DFT results

Q: What does SevenNet-0 (machine-learned potential) give for Nb2Ti5C3N4 (space group #160) (at 8 GPa)?
A: The volume per atom is 10.0 Å³ per atom.

Q: What does PBEsol give for CsCl-type ZrCu?
A: The volume per atom is 16.9 Å³ per atom.

Q: What does PET-OMAD-S (machine-learned potential) give for Ir5B4 (space group #194)?
A: The volume per atom is 11.0 Å³ per atom.

Q: What does PET-MAD-S 1.6+D3(BJ) (machine-learned potential) give for gamma-indium monoselenide (space group #160)?
A: The volume per atom is 29.3 Å³ per atom.

Task: estimate the CHGNet 0.3.0 (machine-learned potential) result for MoCaSr2O6 (space group #225) (at 4 GPa).
Answer: volume per atom 14.1 Å³ per atom
When MoCaSr2O6 (P21/c) at ambient pressure is measured, the volume is 13.79 Å³/atom (diffraction).

Task: estimate the optB88-vdW result for InGa3SeS3 (space group P3m1) (-1% uniaxial strain along [0001]).
Answer: volume per atom 24.4 Å³ per atom

Task: estimate the SevenNet-0 (machine-learned potential) result for CoAl (cobalt aluminide) (space group #166) (-0.75% uniaxial strain along [11-20]).
Answer: volume per atom 12.8 Å³ per atom

Q: What does WC give for wurtzite beryllium telluride?
A: The volume per atom is 22.2 Å³ per atom.

Q: What does PBEsol give for ThSbS (space group P4/nmm)?
A: The volume per atom is 24.1 Å³ per atom.

Task: estimate the rev-vdW-DF2 result for ordered RuCl1.5Br1.5 (space group #38) (+2% uniaxial strain along [100]).
Answer: volume per atom 24.4 Å³ per atom

Task: estimate the PBEsol result for In2ScYN4 (space group #10).
Answer: volume per atom 12.6 Å³ per atom

Q: What does LDA give for Sn2VMoSe8 (space group #10)?
A: The volume per atom is 22.3 Å³ per atom.

Q: What does PBE give for CuAgCl2 (space group #156) (-2.4% biaxial strain in the (0001) plane)?
A: The volume per atom is 22.6 Å³ per atom.

Task: estimate the PET-OMat-S (machine-learned potential) result for Ag4Pt4CoFe3 (space group #25).
Answer: volume per atom 15.2 Å³ per atom

Q: What does PBE give for zincblende cadmium telluride (space group #216)?
A: The volume per atom is 36.4 Å³ per atom.
Experiment gives CdTe (F-43m) a volume of 34.01 Å³/atom (diffraction).

Task: estimate the PET-MAD-S 1.6 (machine-learned potential) result for ordered Hf0.75Zr0.25C (space group #123).
Answer: volume per atom 12.7 Å³ per atom